Calculated properties

Crystal; Space group; System; Functional; Average volume per atom [Å3/atom]; experimental value
hexagonal scandium phosphide; P-6m2; +3% axial strain in the [11-20] direction; CHGNet 0.3.0 (machine-learned potential); 20.1; unstrained ScP (Fm-3m): volume 18.74 Å³/atom (diffraction)
C1b NiMnSb; -; +0.75% isotropic strain within the (001) plane; PET-OMat-S (machine-learned potential); 17.4; unstrained NiMnSb (F-43m): volume 17.29 Å³/atom (diffraction)